DFT results

Compound  Symmetry  Case  Theory  Remark  Result  measured
orthorhombic AuNb6V  Amm2, No. 38  -  PET-MAD-S 1.6 (machine-learned potential)  -  shear modulus (Hill average) 42.06 GPa; Young's modulus (Hill average) 115.0 GPa; Poisson's ratio (Hill average) 0.368; longitudinal speed of sound in a polycrystal 4.580 km/s; transverse speed of sound in a polycrystal 2.095 km/s; elastic Debye temperature 271.1 K  -
CsFeI2Br  C2/m  spins parallel  HSE06 hybrid DFT  -  calculated band gap 2.60 eV  -
calcite-type AlBO3  R-3c  -  DFT (PBEsol)  -  calculated band gap 5.76 eV  -
monoclinic AgSbS16F6  C2/c, No. 15  at 0.5 GPa  rVV10  -  volume 20.9 Å³/atom  AgSbS16F6 (C2/c) at ambient pressure: volume = 21.92 Å³/atom (diffraction)
rhombohedral In3Ga2P2Bi3  R3m, No. 160  using the In3Ga2P2Sb3 cell parameters  r2SCAN meta-GGA  -  mean distance to the nearest neighbour 2.607 Å; mean distance from the Bi site to its 4 nearest neighbours 2.743 Å  -
Ba3Sr3Cr5O15  P1  -  PBE+U  -  lattice constant a 7.258 Å; lattice constant b 7.260 Å; lattice constant c 7.260 Å  -
tetragonal Sc2Rb2P2S  I4/mmm, No. 139  -  OFR2  -  density of states within about 0.2 eV of the Fermi level 0.298 states/eV per atom  -
In2Ga2SSe5  Cm  -  PET-MAD-S 1.6+D3(BJ) (machine-learned potential)  -  lowest optical phonon at the zone centre (negative if imaginary) -67.51 cm⁻¹  -
trigonal GaSc2F9  P-3m1, No. 164  -  BEEF-vdW  -  calculated band gap 6.46 eV  -
monoclinic Ru2As3P  Pm, No. 6  -  DFT-LDA  -  calculated smallest direct gap 0.820 eV  -
orthorhombic Au2RbPSe4  I222, No. 23  -  optB88-vdW  doubtful: it includes the strain energy of another functional's geometry  formation energy -0.33 eV/atom  -
tetragonal HgCd2MgS4  I-42m, No. 121  -  MN15  -  calculated band gap 3.45 eV  -
monoclinic Zn2SSe  Cm, No. 8  -  HSE06@PBE  -  calculated smallest direct gap 2.717 eV  -
Ba2SrRuS6  R-3  -  PBEsol+SOC  -  net magnetic moment 0.28 μB/atom  -
Ti5Co3  P4/mmm  at 12 GPa  MS1  -  net magnetic moment 0.25 μB/atom  -
hexagonal Sc4C2SbAs  P-6m2, No. 187  -0.5% (11-20) biaxial strain  PET-MAD-S 1.6 (machine-learned potential)  -  volume 17.1 Å³/atom  -
rock-salt NpS  -  -  r2SCAN meta-GGA  -  net magnetic moment 2.04 μB/atom  -
hexagonal PdNiPt8La2  P6/mmm, No. 191  +2% (10-10) biaxial strain  r2SCAN meta-GGA  -  density of states within about 0.4 eV of the Fermi level 0.697 states/eV per atom; energy relative to the unstrained cell 12.80 meV/atom; mean in-plane stress, positive in tension 5.357 GPa  -
rhombohedral PdNa2Br6  R-3, No. 148  using the Na2PdCl6 cell parameters  rev-vdW-DF2  -  shear modulus (Hill average) 13.10 GPa; Young's modulus (Hill average) 36.08 GPa; elastic constant C11 66.52 GPa; elastic constant C12 39.02 GPa; elastic constant C13 42.26 GPa  -
tetragonal CuLu2O4  I4/mmm, No. 139  -  r2SCAN-L  -  density of states within about 0.2 eV of the Fermi level 0.100 states/eV per atom  -
orthorhombic GaB2As3  Imm2, No. 44  -  PET-MAD-S 1.6 (machine-learned potential)  -  formation energy -0.11 eV/atom  -
hexagonal Al5Co2  P63/mmc, No. 194  -0.8% (11-20) biaxial strain  EAM (force field)  doubtful: the cells may differ in a second way, such as a distortion that only some of them made, so their differences needn't come from the stated change  volume 13.9 Å³/atom  unstrained Al5Co2 (P63/mmc): volume = 13.67 Å³/atom (diffraction)
PdPt3Sn8  Pm-3m  -  r2SCAN meta-GGA  doubtful  refractive index at 589 nm 2.786; refractive index at 193 nm 1.083  -
orthorhombic Ni3Cr  Pmmn, No. 59  -  DFT (PBEsol)  -  volume 10.4 Å³/atom  -